First-principles data

Task: estimate the r2SCAN+rVV10 result for Dy5GeSe4 (I4/m) (remark: 4f moments left out).
Answer: net magnetic moment 0.00 μB/atom

Task: estimate the r2SCANh result for NiZn16Tl15Li16S32 (P1) (remark: the magnetic order is undecided).
Answer: net magnetic moment 0.01 μB/atom

Task: estimate the r2SCAN+rVV10 result for half-Heusler BiNiYb.
Answer: net magnetic moment 0.00 μB/atom

Task: estimate the r2SCAN+rVV10 result for Ag3MnF7 (P4/mbm).
Answer: net magnetic moment 0.00 μB/atom

Q: What does r2SCAN give for MoNa3N3 (Cc)?
A: The net magnetic moment is 0.00 μB/atom.

Task: estimate the PBEsol result for ThCr2Si2-type Ir2YSi2.
Answer: net magnetic moment 0.00 μB/atom

Task: estimate the r2SCAN+rVV10 result for W7Ti (P4/mmm).
Answer: net magnetic moment 0.00 μB/atom

Q: What does r2SCAN give for Lu3P2S (P-3m1)?
A: The net magnetic moment is 0.00 μB/atom.

Task: estimate the PBEsol result for Mn5SiB2 (I4/mcm).
Answer: net magnetic moment 0.81 μB/atom
In experiments on it, the saturation moment per atom is 0.7662 μB (polycrystal, 5 K, SQUID magnetometry).

Task: estimate the HSE06+D3 result for stannite Cu2CdSiTe4 (I-42m).
Answer: net magnetic moment 0.00 μB/atom

Q: What does PBEsol give for WTi2 (P-3m1)?
A: The net magnetic moment is 0.00 μB/atom.

Task: estimate the PBEsol result for WC-type NbN.
Answer: net magnetic moment 0.00 μB/atom

Task: estimate the revTPSS result for CdAg2Th (Fm-3m).
Answer: net magnetic moment 0.00 μB/atom

Task: estimate the HSE06 result for Li2O (Fm-3m).
Answer: net magnetic moment 0.00 μB/atom

Q: What does HSE06 give for W2TmRbO8 (P-1) (remark: 4f moments left out)?
A: The net magnetic moment is 0.00 μB/atom.

Task: estimate the r2SCAN+rVV10 result for ZnRb2GeTe4 (I-42m).
Answer: net magnetic moment 0.00 μB/atom